Q: What does CHGNet 0.3.0 (machine-learned potential) give for delta-WN in P-6m2?
A: The cell volume per atom is 10.4 Å^3/atom.
In experiments on it, the volume is 10.23 Å³/atom (diffraction).

Task: estimate the PBE+D3 result for wurtzite AlAs in P63mc (on the lattice of GaAs).
Answer: min. optical phonon freq. at Γ (imag. as negative) 70.30 cm⁻¹

Q: What does PET-OMat-S (machine-learned potential) give for Pb2TiMnO6 (lead titanium manganese oxide) in P4/mmm?
A: The C44 is 94.23 GPa.

Q: What does DFT (PBE) give for Ir3Te5Se in Cm ((010)-plane biaxial strain: -0.8%)?
A: The N(E) within ~0.2 eV of E_F is 0.197 states/eV per atom, the elastic strain energy is 1.749 meV per atom and the average in-plane stress (tensile positive) is -1.475 GPa.

Q: What does DFT (LDA) give for CdZnSeTe in P3m1?
A: The min. optical phonon freq. at Γ (imag. as negative) is 32.55 cm⁻¹.

Task: estimate the DFT (PBE) result for ScBiAl2O6 (scandium bismuth aluminum oxide) in R3 (-1.6% strain applied along the [1-100] axis).
Answer: cell volume per atom 10.7 Å^3/atom

Q: What does DFT (PBEsol) give for SnGe in F-43m (at 6 GPa)?
A: The crystallographic density D_x is 6.109 g/cc, the avg. NN distance r_NN is 2.566 Å and the shortest Sn nearest-neighbor distance is 2.566 Å.

Task: estimate the DFT (PBE) result for Nb2WMo2 in I4/mmm.
Answer: calculated band gap 0.00 eV

Q: What does SCAN give for AuMnSb (gold manganese antimonide) in I-4m2 (remark: doubtful: it includes the strain energy of another functional's geometry)?
A: The formation enthalpy is -0.31 eV atom⁻¹.

Task: estimate the DFT (PBE) result for Cd2ZnTe3 in Cmc21 (+2% biaxial strain in the (010) plane).
Answer: hole effective mass (harmonic mean over directions) 0.166 m0, elastic strain energy 5.292 meV per atom and average in-plane stress (tensile positive) 1.181 GPa

Q: What does DFT (PBEsol) give for Zn4S2SeTe in Pmm2?
A: The average electron effective mass is 0.12 m0.

Task: estimate the hybrid DFT (HSE06) result for InGaPAs in Pmm2.
Answer: calculated direct gap E_g,dir 0.863 eV

Q: What does WC give for the Mn-Co-Pd-Ni compound MnCoPdNi in Pmm2 ((010)-plane biaxial strain: +2%)?
A: The N(E) within ~0.2 eV of E_F is 0.855 states/eV per atom, the ⟨v_F⟩ is 2.585 10⁵ m/s, the DOS spin polarization near E_F is -46.46 % and the max. atomic spin moment m_s is 3.300 Bohr magnetons.

Task: estimate the PBE+U result for MnGaF5 (manganese gallium fluoride) in Cmcm.
Answer: formation enthalpy -2.94 eV atom⁻¹

Q: What does PET-OMAD-S (machine-learned potential) give for a sheet of WMoTe4 (+2% biaxial strain in its plane)?
A: The elastic strain energy is 8.418 meV per atom and the mean in-plane stress (σ_xx + σ_yy)/2 (negative in compression) is 1.852 N/m.

Task: estimate the GFN1-xTB (tight binding) result for In5PAs4 in Cm.
Answer: Debye temperature from elastic constants 186.5 K